## Cr1 O4 Ta1 (Pmn21, No. 31)
PET-OMat-S (machine-learned potential) results
bulk elastic modulus: 93 GPa
measured: Cr1 O4 Ta1 (alloy, P42/mnm): bulk modulus 181 GPa

## Fe1 Pd1 (R-3m, No. 166)
PET-OMat-S (machine-learned potential) results
bulk elastic modulus: 158 GPa

## As1 Ga1
PBE results
bulk elastic modulus: 62 GPa
measured: bulk modulus 75 GPa (cubic)

## Cl1 H1 Li2 S1 (Imma, No. 74)
PBEsol results
bulk elastic modulus: 14 GPa

## Al3 Cu1 (P4/mmm, No. 123)
PET-OMAD-S (machine-learned potential) results
bulk elastic modulus: 91 GPa

## AlB2-type YB2 (P6/mmm, No. 191)
r²SCAN results
bulk elastic modulus: 168 GPa

## Al2 Cu1 Ni1 (P4/mmm, No. 123)
SevenNet-0 (machine-learned potential) results
remark: doubtful: it relaxed to a cell whose proportions differ from the given one's by over 8%
bulk elastic modulus: 107 GPa

## B2 RhAl
PBE results
bulk elastic modulus: 196 GPa

## hcp Ag (P63/mmc)
GFN1-xTB (tight binding) results
bulk elastic modulus: 113 GPa
measured: Ag (Fm-3m): bulk modulus 103.6 GPa

## Li2 S1 (Fm-3m, No. 225), on the lattice of Li2Se
PBE+D3(BJ) results
bulk elastic modulus: 24 GPa
measured: unstrained Li2 S1 (Fm-3m): bulk modulus 52 GPa

## In2 S1 Se1 (P-3m1, No. 164)
PET-MAD-S 1.6+D3(BJ) (machine-learned potential) results
bulk elastic modulus: 32 GPa

## Be3 Mg1 S2 Te2 (R3m, No. 160)
PBE results
bulk elastic modulus: 61 GPa

## Cd4 S1 Se1 Te2 (Pm, No. 6)
Stillinger-Weber (force field) results
bulk elastic modulus: 49 GPa

## K2 O3 Ti1 (Immm, No. 71)
PBEsol results
bulk elastic modulus: 72 GPa

## Al3 N2 P1 (Imm2, No. 44)
LDA results
bulk elastic modulus: 152 GPa

## Al2 As1 Sb1 (R3m, No. 160)
PET-MAD-S 1.6 (machine-learned potential) results
bulk elastic modulus: 58 GPa

## O6 Pb2 Sn1 Ti1 (P4/mmm, No. 123)
MACE-MPA-0 (machine-learned potential) results
bulk elastic modulus: 161 GPa

## PbCNi3 (Pm-3m)
MACE-MPA-0 (machine-learned potential) results
bulk elastic modulus: 154 GPa

## Al1 In1 Mg1 O4 (Imma, No. 74)
MACE-MPA-0 (machine-learned potential) results
bulk elastic modulus: 157 GPa

## TaN (P63/mmc)
optB88-vdW results
bulk elastic modulus: 329 GPa
measured: TaN (phase not stated): bulk modulus 288 GPa

## Fe2 Ga1 P1 (P21, No. 4)
PET-OMat-S (machine-learned potential) results
bulk elastic modulus: 153 GPa

## YIn2N3 (P-3m1)
revPBE results
bulk elastic modulus: 144 GPa

## α-Ta
r²SCAN results
bulk elastic modulus: 200 GPa
measured: bulk modulus 200 GPa

## As1 H1 Sr2 (P4/mmm, No. 123)
PET-MAD-S 1.6 (machine-learned potential) results
bulk elastic modulus: 38 GPa

## Ba2AlTaO6 (Fm-3m), started as C2/m
RPBE results
bulk elastic modulus: 149 GPa

## C1 N3 Ti2 Zr2 (R3m, No. 160)
PET-OMAD-S (machine-learned potential) results
bulk elastic modulus: 238 GPa

## In3GaSb4 (P-43m)
MACE-MPA-0+D3(BJ) (machine-learned potential) results
bulk elastic modulus: 47 GPa

## Ba3 Pb1 S4 (Pm-3m, No. 221)
MACE-MPA-0 (machine-learned potential) results
bulk elastic modulus: 43 GPa

## Au1 Pt3 (Pm-3m, No. 221), on the lattice of Fe3Au
PET-OMat-S (machine-learned potential) results
bulk elastic modulus: 548 GPa

## Bi2 Na1 (Fd-3m, No. 227)
r²SCAN results
bulk elastic modulus: 34 GPa

## F3 N3 Y4 (C2, No. 5)
PET-MAD-S 1.6 (machine-learned potential) results
bulk elastic modulus: 103 GPa

## Co1 Mn1 Ni3 Pd3 (P-4m2, No. 115)
PET-OMat-S (machine-learned potential) results
bulk elastic modulus: 155 GPa